- Sc2Ru3Si4 in C2/c: r2SCAN meta-GGA formation energy per atom -0.93 eV/atom
- CaZrSi2O7 in C2: DFT (PBEsol) atomic volume 12.4 Å^3/atom [expt.: volume 12.38 Å³/atom (diffraction)]
- C5A3 (pentacalcium trialuminate): r2SCAN meta-GGA B0 112 GPa
- La3O6Sc in P2_1/c: r2SCAN meta-GGA mass density 6.07 g/cm³, decomposition energy ΔEd (compound minus competing phases) 87 meV/atom, crystal binding energy relative to isolated atoms 6.96 eV/atom